Simulation summary

Ge on the C site (Ge_C) in LuB2C (Pbam) (1/8 substitution) was studied in hybrid DFT (HSE06), where its density of electronic states g(E) within roughly 0.4 eV on either side of the Fermi level equals 0.149 states/eV per atom.

An atomically thin sheet of RuSe2 (C2/m) (2L) was studied in HSE06+D3, where its average distance from each atom to its closest neighbor equals 2.390 Å, its distance between the outermost atomic planes equals 9.331 Å and its average spacing between neighboring layers equals 6.032 Å.

rock-salt HfN (Fm-3m) was studied in HISS, where its density of electronic states g(E) within roughly 0.4 eV on either side of the Fermi level equals 0.233 states/eV per atom.

Within optB88-vdW, the (100) facet of Ag2CuInSe4 (I-42m) (d_slab = 14.2 Å) is found to have a density of electronic states g(E) within roughly 0.2 eV on either side of the Fermi level of 0.490 states/eV per atom.

Within DFT-PBEsol, Nb on the Cr site (Nb_Cr) (8-fold site) in Cr5BSi3 (P63/mcm) (1/20 substitution) is found to have a lattice parameter along the a axis of 6.964 Å, a unit-cell parameter c of 4.711 Å, an average of the 8 shortest interatomic distances from the doping site of 2.500 Å and a relative change in mean atomic volume of 2.255 %.

The (100) surface of Ta6Ru5Rh (C2/m) (12.5 Å film) was studied in DFT (r2SCAN), where its E_vac − EF equals 4.53 eV.

Within WC, the (110) facet of AgAt (F-43m) (d_slab = 11.7 Å) (remark: doubtful: it includes the strain energy of another functional's geometry) is found to have a γ_surf of 0.08 J m-2.

Ti2V2SiC2 (C2/m) was studied in DFT (r2SCAN), where its mean atomic volume equals 13.3 A^3/atom.

The (100) facet of Ir8Rh2Co (C2/m) (d_slab = 13.2 Å) was studied in hybrid DFT (HSE06) (remark: doubtful: it includes the strain energy of another functional's geometry), where its γ_surf equals 3.08 J m-2.

Within HSE12, SmRhO3 (Pnma) is found to have a theoretical electronic band gap of 3.00 eV.

Li on the Hg site (Li_Hg) (site 2 of 2) in SnHg3Se4 (I-42m) (1/12 substitution) was studied in rev-vdW-DF2 (remark: doubtful: it includes the strain energy of another functional's geometry), where its substitution energy E_sub equals -1.87 eV.

In on the Mg site (In_Mg) in ordered Mg0.25Hg0.75S (P-43m) (1/4 substitution) was studied in hybrid DFT (HSE06), where its theoretical widest DOS gap near the Fermi level EF equals 1.071 eV and its theoretical HOMO-LUMO gap equals 0.000 eV.

The (100) surface of BaSe2S (P-421m) (14.1 Å film) was studied in hybrid DFT (HSE06), where its theoretical electronic band gap equals 1.95 eV.

Within DFT-PBEsol, the (110) surface of Sn5SSe4 (C2/m) (7.9 Å film) is found to have an electron affinity χ of 4.02 eV.

Within hybrid DFT (HSE06), the (010) surface of Tl2Cu2HfSe4 (C2/m) (3.8 Å film) is found to have a γ_surf of 0.23 J m-2.

TaMnPd6 (P4/mmm) was studied in DFT (r2SCAN), where its density of electronic states g(E) within roughly 0.4 eV on either side of the Fermi level equals 0.396 states/eV per atom, its spin polarisation of the electronic states near the Fermi level equals 11.48 % and its largest local magnetic moment (spin contribution) equals 4.367 μ_B.

Within hybrid DFT (HSE06), the (100) facet of CsCuF3 (P4/mbm) (d_slab = 12.9 Å) (remark: doubtful: this k-mesh is coarse for a metal) is found to have an electron affinity χ of 4.25 eV.

Within DFT (LDA), a neutral vacant S site (Va_S) (site 2 of 3) in TaSnS3Se (P3m1) (24-atom cell, chemical potentials of the pure elements) (remark: doubtful: it includes the strain energy of another functional's geometry) is found to have an energy of formation of 1.87 eV.

TaN (P-62m) was studied in OFR2, where its density of electronic states g(E) within roughly 0.4 eV on either side of the Fermi level equals 0.111 states/eV per atom.

Within DFT (r2SCAN), Cu on the Au site (Cu_Au) (site 1 of 3) in Y4Au3Al (Pmm2) (1/12 substitution) is found to have a lattice parameter along the a axis of 3.773 Å, a cell parameter along the b axis of 4.570 Å, a unit-cell parameter c of 11.12 Å, an average of the 9 shortest interatomic distances from the doping site of 2.977 Å and a relative change in mean atomic volume of -0.574 %.

Within DFT (r2SCAN), neutral He at an interstitial site (He_i) in La6AsP2Se3 (C2/m) (36 atoms/cell) is found to have a density of electronic states g(E) within roughly 0.4 eV on either side of the Fermi level of 0.382 states/eV per atom.

Within PBEsol+SOC, the (100) facet of HfMn2P2 (I4/mmm) (d_slab = 3.8 Å) is found to have an E_vac − EF of 4.47 eV.

A neutral vacant Pd site (Va_Pd) in Y2PdAg (P4/mmm) (32-atom cell, chemical potentials of the pure elements) was studied in hybrid DFT (HSE06) (remark: doubtful: it includes the strain energy of another functional's geometry), where its energy of formation equals 2.50 eV.

CoPtPdNi (I-4m2) was studied in EAM (force field), where its mean atomic volume equals 12.9 A^3/atom.

NaSbS2 (C2/m) was studied in hybrid DFT (HSE06), where its lattice parameter along the a axis equals 6.834 Å, its cell parameter along the b axis equals 3.943 Å, its unit-cell parameter c equals 7.108 Å, its theoretical density equals 3.823 g/cm3, its average distance from each atom to its closest neighbor equals 2.793 Å and its average nearest-neighbor distance around S (CN = 6) equals 2.834 Å. In experiments on NaSbS2 (β, NaCl type, high-temperature modification, Fm-3m), the density is 3.6 g/cm³ (X-ray density).

Within MS-B86bl, MoPt2Se4STe (P1) (remark: doubtful: it includes the strain energy of another functional's geometry) is found to have a ΔH_mix relative to MoPt2Se5Te (Cm) and MoPt2S5Te (Cm) of 0.834 meV/atom.

Si substituting for In (site 2 of 2) in Y3InO6 (R-3) (1 in 4) was studied in hybrid DFT (HSE06), where its theoretical widest DOS gap near the Fermi level EF equals 4.449 eV and its theoretical HOMO-LUMO gap equals 0.000 eV. Experiment gives Y1.5In0.5O3 (alloy, Ia-3) a band gap of 4.7 eV (film, UV-vis transmission).

Within BEEF-vdW, the (010) facet of FrSeO2F (P21/m) (d_slab = 9.9 Å) is found to have an ionization potential of 6.63 eV.

Ba4SiBr4 (P-1) was studied in PET-OMAD-S (machine-learned potential), where its mean atomic volume equals 42.4 A^3/atom.

TlGeVCl6 (P312) was studied in DFT-PBEsol, where its VRH shear modulus G equals 7.62 GPa, its modulus of elasticity (Hill average) equals 20.34 GPa, its C11 equals 41.07 GPa and its C12 equals 24.92 GPa.

Within MVS, the (11-20) facet of Ir3Zn (P-6m2) (d_slab = 5.4 Å) is found to have a density of electronic states g(E) within roughly 0.2 eV on either side of the Fermi level of 0.896 states/eV per atom.

Neutral O at an interstitial site (O_i) in La2RhNi3Si4 (P-4m2) (30 atoms/cell) was studied in r2SCAN+rVV10, where its density of electronic states g(E) within roughly 0.4 eV on either side of the Fermi level equals 0.496 states/eV per atom.